First-principles data

MgZnSe2 (magnesium zinc selenide) (R3m, #160) / PBE / bulk modulus 48 GPa
Zn-In compound Zn3In2 (R-3m, #166) / PET-OMat-S (machine-learned potential) / bulk modulus 41 GPa
Rb3ZnCl5 (rubidium zinc chloride) (I4/mcm, #140) / PET-OMat-S (machine-learned potential) / bulk modulus 12 GPa
B2Te5 (I4/m) / rev-vdW-DF2 / bulk modulus 29 GPa
MgCdZn3O5 (magnesium cadmium zinc oxide) (R3m, #160) / MACE-MPA-0+D3(BJ) (machine-learned potential) / bulk modulus 119 GPa
InAlO3 (indium aluminum oxide) (R-3c, #167) / PBEsol / bulk modulus 197 GPa
InGa4N3As2 (R3m) / PET-OMAD-S (machine-learned potential) / bulk modulus 101 GPa
Mg3HgO4 (magnesium mercury oxide) (P2/m, #10) / PBE / bulk modulus 135 GPa
HfNbCSi (R3m, #160) / PET-MAD-S 1.6 (machine-learned potential) / bulk modulus 167 GPa
Ba2RuPbO6 (barium ruthenium lead oxide) (P4/mmm, #123) / SevenNet-l3i5 (machine-learned potential) / bulk modulus 107 GPa
Mn-Pt-Ni compound MnPtNi2 (Cmmm, #65) / MACE-MPA-0 (machine-learned potential) (remark: not the ground state) / bulk modulus 197 GPa
BAl3PSbAs2 (Amm2, #38) / PET-OMat-S (machine-learned potential) / bulk modulus 74 GPa
Ni3S4 (nickel sulfide) (Fd-3m, #227) / PET-OMAD-S (machine-learned potential) / bulk modulus 139 GPa
hexagonal Na3P (P6_3/mmc, #194) / PET-OMat-S (machine-learned potential) / bulk modulus 24 GPa [experiment: bulk modulus = 26.5 GPa (hexagonal Na3As-type, powder, 300 K, XRD pressure-volume data)]
anatase HfO2 (I4_1/amd, #141) / PBE / bulk modulus 180 GPa [experiment: HfO2 (PbCl2 type, Pnma): bulk modulus = 340 GPa]
W3GeSi5 (Cm) / PET-MAD-S 1.6 (machine-learned potential) / bulk modulus 197 GPa